DFT results

Q: What does DFT-PBEsol give for MnRhP(001) surface [Pnma] (film thickness 14.0 Å)?
A: The E_vac − EF is 4.4 eV.

Q: What does DFT-r2SCAN give for Co₃IrAlGa₃ [Pmmm] (remark: doubtful: the cells may be in different spin or electronic states, so their differences needn't come from the stated change)?
A: The cell volume per atom is 12 A^3/atom.

Q: What does DFT-HSE06 give for CdTe(001) surface [Pnma] (film thickness 15.3 Å)?
A: The E_vac − E_CBM is 3.8 eV.
Experiment gives CdTe (F-43m) an electron affinity of 4.4 eV (approximate value).

Q: What does DFT-HSE06 give for RuPdAs [F-43m] (remark: doubtful: it includes the strain energy of another functional's geometry)?
A: The E_form is -0.4 eV atom⁻¹.

Q: What does DFT-PBEsol give for a neutral Cu interstitial in Cd2Zn5S6Te [R3m] (42-atom cell, from the pure elements)?
A: The defect formation enthalpy ΔHf is 2.1 eV.

Task: estimate the HSEsol+SOC result for CaLaPdAu [F4̄3m].
Answer: DOS near EF (about ±0.2 eV) 0.500 states/eV per atom and Fermi velocity averaged over the Fermi surface 6.240 10⁵ m/s

Q: What does SCAN+rVV10 give for AuBi₂F₁₂ [P1̄]?
A: The DOS near EF (about ±0.4 eV) is 0.175 states/eV per atom.

Task: estimate the r2SCAN+rVV10 result for the point defect Bi_Sb in LaAuSb [P6₃/mmc] (1/12 substitution).
Answer: calculated energy of the lowest unoccupied state relative to the highest occupied state 0.000 eV

Task: estimate the DFT-r2SCAN result for the point defect Hf_Cu in beta-PdCu (12.5% Hf-doped).
Answer: lattice parameter along the a axis 3.019 Å, ⟨d⟩ from the doped site to its 8 NNs 2.657 Å and volumetric strain based on volume per atom 3.630 %

Q: What does DD-RSH-CAM give for Fe substituting for Sn in SrSnO3 [Imma] (1 in 6) (remark: doubtful: the run may have ended in a false, metastable or unconverged electronic or spin state)?
A: The calculated largest gap near EF is 3.224 eV, the calculated energy of the lowest unoccupied state relative to the highest occupied state is 0.000 eV and the largest local magnetic moment (spin contribution) is 4.229 μ_B.
Experimentally, undoped SrSnO3 (Pnma) has a band gap of 4.1 eV.

Task: estimate the DFT-PBEsol result for the point defect S_O in beta-CeZnPO (1/8 substitution).
Answer: lattice parameter along the a axis 3.979 Å, unit cell dimension c 30.63 Å, ⟨d⟩ from the doped site to its 4 NNs 2.589 Å and volumetric strain based on volume per atom 3.036 %

Q: What does DFT-r2SCAN give for Cd₂HgZn₃Te₆ [P31m]?
A: The bulk elastic modulus is 44 GPa.

Q: What does DFT-PBEsol give for the point defect V_Co (q = 0) (next to 12 Co) in IrCo₄ [I4/mmm] (supercell size: 25 atoms, chemical potential limit: Co-rich)?
A: The defect formation enthalpy ΔHf is 2.0 eV.

Task: estimate the r2SCAN+D3(BJ)-ATM result for a sheet of WMo2ReSe8 [Pm] (2 layers).
Answer: E_vac − EF 3.9 eV

Task: estimate the DFT-PBEsol result for AgBO₂ [I4̄2d].
Answer: polycrystalline shear modulus in the Voigt-Reuss-Hill approximation 83.57 GPa, Young's modulus (Voigt–Reuss–Hill average) 221.1 GPa, C11 339.1 GPa, C12 137.2 GPa and C13 164.1 GPa

Q: What does DFT-HSE06 give for Sr₂Pd₆Ge₃ [P31m]?
A: The DOS near EF (about ±0.4 eV) is 0.371 states/eV per atom.

Task: estimate the DFT-HSE06 result for Ag₃GaAl₂ [Pmmn].
Answer: calculated band-gap energy 0.0 eV

Q: What does DFT-r2SCAN give for the (100) surface of TiTa [Cmmm] (9.3 Å film)?
A: The avg. NN distance rNN is 2.701 Å and the smallest interatomic separation is 2.643 Å.

Task: estimate the r2SCAN+rVV10 result for a sheet of Zr2S3Se [C2/m] (2 layers).
Answer: energy of cleavage 0.3 J m⁻²

Task: estimate the DFT-PBEsol result for a (101)-oriented film of Ca₅Ag₄Zn (roughly 7 Å in thickness, a {510} face of the cubic parent, outermost silver substituted with copper).
Answer: DOS near EF (about ±0.2 eV) 0.619 states/eV per atom

Task: estimate the DFT (LDA) result for SrCaSCl₂ [P2/m].
Answer: E_form -2.5 eV atom⁻¹

Q: What does DFT-r2SCAN give for TaRu₅Al₄ [P1̄]?
A: The lattice parameter along the a axis is 4.277 Å, the unit cell dimension b is 5.237 Å and the unit cell dimension c is 6.739 Å.

Task: estimate the DFT-r2SCAN result for Ta₅Mn₄Fe [P4/mmm] (remark: without LO-TO splitting).
Answer: highest optical phonon frequency at Γ 307 cm-1

Q: What does DFT-PBEsol give for MgOsO₄ [P2/c]?
A: The DOS near EF (about ±0.4 eV) is 0.562 states/eV per atom.